First-principles data

| crystal | space group | theory | result | expt. |
|---|---|---|---|---|
| orthorhombic sodium tetrachlorocobaltate(II) | Pnma | DFT-HSE06 | ion-clamped dielectric constant 2.47; refraction index 1.57; refractive index anisotropy (Δn) 0.034; below-gap reflectance 0.050; clamped-ion polarisability 13.8 Å³ per formula unit | refractive index 1.58 (at 589 nm, greatest principal value) |
| tetragonal Cd4MgSe5 | I-4 | DFT-HSE06 | ion-clamped dielectric constant 5.60; refraction index 2.37; refractive index anisotropy (Δn) 0.001; below-gap reflectance 0.165; clamped-ion polarisability 40.3 Å³ per formula unit | - |
| Y3RuO7 | Amm2 | r2SCAN and HSE06 | ion-clamped dielectric constant 5.04; ionic permittivity 19.9; refraction index 2.24; refractive index anisotropy (Δn) 0.052; below-gap reflectance 0.147; clamped-ion polarisability 19.2 Å³ per formula unit | - |
| orthorhombic La2Se2S | Cmc2_1 | DFT-HSE06 | ion-clamped dielectric constant 6.87; refraction index 2.62; refractive index anisotropy (Δn) 0.097; below-gap reflectance 0.201; clamped-ion polarisability 22.1 Å³ per formula unit | - |
| monoclinic double perovskite strontium cobalt tungstate | - | r2SCAN+U and HSE06 | ion-clamped dielectric constant 4.36; ionic permittivity 16.2; refraction index 2.09; refractive index anisotropy (Δn) 0.004; below-gap reflectance 0.124; clamped-ion polarisability 15.8 Å³ per formula unit | - |
| rhombohedral lithium metatantalate | R-3c | DFT-HSE06 | ion-clamped dielectric constant 4.54; refraction index 2.13; refractive index anisotropy (Δn) 0.071; below-gap reflectance 0.130; clamped-ion polarisability 6.85 Å³ per formula unit | LiTaO3 (R3c): electronic permittivity 4.527 (single crystal, along c, 300 K, polarized infrared reflectivity), size of the birefringence 0.002 (at 632.8 nm); LiTaO3 (trigonal, R3c): refractive index 2.176 (at 633 nm) |
| orthorhombic HgMgS2 | Pna2_1 | DFT-r2SCAN | ion-clamped dielectric constant 5.42; ionic permittivity 5.82; refraction index 2.33; refractive index anisotropy (Δn) 0.028; below-gap reflectance 0.159; clamped-ion polarisability 13.8 Å³ per formula unit | - |
| rhombohedral IrY3O6 | R-3 | DFT-r2SCAN | ion-clamped dielectric constant 4.65; ionic permittivity 8.66; refraction index 2.16; refractive index anisotropy (Δn) 0.090; below-gap reflectance 0.134; clamped-ion polarisability 17.7 Å³ per formula unit | - |
| Cs2TlFeF6 | Fm-3m | DFT-HSE06 | ion-clamped dielectric constant 2.62; refraction index 1.62; refractive index anisotropy (Δn) 0.000; below-gap reflectance 0.056; clamped-ion polarisability 16.4 Å³ per formula unit | - |
| cubic Au3La3Sb4 | I-43d | r2SCAN and r2SCAN+rVV10 | ion-clamped dielectric constant 22.5; ionic permittivity 5.38; refraction index 4.75; refractive index anisotropy (Δn) 0.000; below-gap reflectance 0.425; clamped-ion polarisability 54.9 Å³ per formula unit | - |
| Cd(H2PO4)2·2H2O | P21/c | DFT-HSE06 | ion-clamped dielectric constant 2.41; refraction index 1.55; refractive index anisotropy (Δn) 0.073; below-gap reflectance 0.047; clamped-ion polarisability 15.1 Å³ per formula unit | - |
| ZnFeSi2O6 | C2/c | r2SCAN+U and HSE06 | ion-clamped dielectric constant 2.96; ionic permittivity 4.29; refraction index 1.72; refractive index anisotropy (Δn) 0.052; below-gap reflectance 0.070; clamped-ion polarisability 10.7 Å³ per formula unit | - |
| triclinic Bi2BaF12 | P1 | DFT-HSE06 | ion-clamped dielectric constant 2.33; refraction index 1.53; refractive index anisotropy (Δn) 0.025; below-gap reflectance 0.043; clamped-ion polarisability 16.9 Å³ per formula unit | - |
| orthorhombic sodium acid fluoride | Pnnm | DFT-r2SCAN | ion-clamped dielectric constant 1.74; ionic permittivity 3.31; refraction index 1.32; refractive index anisotropy (Δn) 0.051; below-gap reflectance 0.019; clamped-ion polarisability 2.06 Å³ per formula unit | NaHF2 (R-3m): refractive index 1.33 (single crystal, at 589 nm, along c) |
| cubic AuCaSrSb | F-43m | r2SCAN and r2SCAN+rVV10 | ion-clamped dielectric constant 23.2; ionic permittivity 12.5; refraction index 4.82; refractive index anisotropy (Δn) 0.000; below-gap reflectance 0.431; clamped-ion polarisability 23.5 Å³ per formula unit | - |
| orthorhombic HfInCuS3 | Cmcm | DFT-HSE06 | ion-clamped dielectric constant 9.02; refraction index 3.00; refractive index anisotropy (Δn) 0.180; below-gap reflectance 0.250; clamped-ion polarisability 21.9 Å³ per formula unit | - |
| tetragonal NiMgF4 | I4_1md | r2SCAN+U and HSE06 | ion-clamped dielectric constant 2.17; ionic permittivity 2.84; refraction index 1.47; refractive index anisotropy (Δn) 0.021; below-gap reflectance 0.037; clamped-ion polarisability 4.42 Å³ per formula unit | - |
| Rb2CuCl3 | Pnma | r2SCAN and r2SCAN+rVV10 | ion-clamped dielectric constant 2.81; ionic permittivity 2.45; refraction index 1.68; refractive index anisotropy (Δn) 0.056; below-gap reflectance 0.064; clamped-ion polarisability 14.9 Å³ per formula unit | - |
| Ag2GaBS4 | I-4 | DFT-HSE06 | ion-clamped dielectric constant 6.14; refraction index 2.48; refractive index anisotropy (Δn) 0.076; below-gap reflectance 0.181; clamped-ion polarisability 22.6 Å³ per formula unit | - |
| chalcopyrite MgSiP2 | I-42d | DFT-r2SCAN | ion-clamped dielectric constant 7.72; ionic permittivity 2.38; refraction index 2.78; refractive index anisotropy (Δn) 0.054; below-gap reflectance 0.221; clamped-ion polarisability 13.8 Å³ per formula unit | electronic permittivity 7.622 (single crystal, along c, ellipsometry) |
| orthorhombic MgSb | Pbca | r2SCAN and r2SCAN+rVV10 | ion-clamped dielectric constant 12.4; ionic permittivity 6.06; refraction index 3.52; refractive index anisotropy (Δn) 0.394; below-gap reflectance 0.311; clamped-ion polarisability 10.7 Å³ per formula unit | - |
| rhombohedral TiIn3Mg2S8 | R-3m | DFT-HSE06 | ion-clamped dielectric constant 5.72; refraction index 2.39; refractive index anisotropy (Δn) 0.081; below-gap reflectance 0.168; clamped-ion polarisability 44.8 Å³ per formula unit | - |
| MgV2O4 | Cm | DFT-HSE06 | ion-clamped dielectric constant 4.32; refraction index 2.08; refractive index anisotropy (Δn) 0.122; below-gap reflectance 0.123; clamped-ion polarisability 9.37 Å³ per formula unit | - |
| Sr2LaWO6 | C2/m | r2SCAN+U and HSE06 | ion-clamped dielectric constant 4.29; ionic permittivity 31.9; refraction index 2.07; refractive index anisotropy (Δn) 0.068; below-gap reflectance 0.122; clamped-ion polarisability 18.8 Å³ per formula unit | - |